Computed values

tetragonal intermetallic Ti3RePd2 [P4/mmm] was studied in r²SCAN, where its lowest optical phonon frequency at Γ (imaginary shown as negative) equals 74.07 cm⁻¹.
tetragonal intermetallic Ti2AgIn [P4/mmm] was studied in GGA-PBEsol (remark: without LO-TO splitting), where its ω_max(Γ) equals 251 cm⁻¹.
Within HSE, Ca4ZnCdAs4 [Cm] is found to have a calculated bandgap energy of 1.64 eV.
monoclinic Fe2NiB2 (iron nickel boride) [P2/m] was studied in MGGAC, where its magnetic moment equals 1.08 Bohr magnetons per atom.
Within rev-vdW-DF2, LaSc2Ga3 [P4/mmm] is found to have a formation energy per atom of -0.61 eV per atom.
Within Stillinger-Weber (force field), Cd3Hg2Se5 [R3m] (on the lattice of Cd3Hg2S5) (remark: without LO-TO splitting) is found to have an ω_max(Γ) of 282 cm⁻¹.
chalcopyrite silver thiogallate [I-42d] was studied in HSE (remark: without LO-TO splitting), where its ω_max(Γ) equals 361 cm⁻¹. Experimentally, it has a highest zone-centre phonon of 368 cm⁻¹ (a transverse E mode).
Within LDA, TaOsRh2 [P4/mmm] (remark: doubtful: it includes the strain energy of another functional's geometry) is found to have a formation energy per atom of -0.42 eV per atom.
Within HSE, rhombohedral InAl3PSb3 [R3m] is found to have a calculated min. direct gap of 1.434 eV.
monoclinic Fe2P2O7 (iron(II) pyrophosphate) [C2/m] was studied in HSE, where its magnetic moment equals 0.73 Bohr magnetons per atom.
monoclinic InAl2GaBAs5 [Cm] was studied in LDA, where its formation energy per atom equals -0.19 eV per atom.
Within PET-OMat-S (machine-learned potential), hexagonal intermetallic ZrAuZn [P63/mmc] is found to have a V/N of 17.9 Å^3/atom.
cubic intermetallic CsRbKBi [F-43m] was studied in TASK, where its conduction-band effective mass equals 0.21 m0.
cubic AlN (aluminum nitride) [F-43m] ([110] axis strained by -3%, remaining dimensions unchanged) was studied in GGA-PBEsol, where its ε(0) equals 8.3. Experimentally, AlN (F-43m) has a static permittivity of 8.07 (film, from the ellipsometric dielectric function).
Within SCAN, rhombohedral In2Al2P3As [R3m] ([0001] axis strained by +2%, remaining dimensions unchanged) is found to have a calculated bandgap energy of 1.14 eV.
tetragonal intermetallic Ta2Ru [I4/mcm] was studied in GGA-PBEsol, where its electronic density of states near the Fermi level (within about 0.2 eV) equals 0.984 states/eV per atom, its directionally averaged bare plasma frequency equals 3.361 eV, its in-plane Drude plasma frequency equals 3.178 eV, its ħω_p,c equals 3.700 eV, its directionally averaged resistivity–mean free path product equals 13.40 10⁻¹⁶ Ω m² and its in-plane ρ_0 × λ (⊥ c) equals 14.28 10⁻¹⁶ Ω m².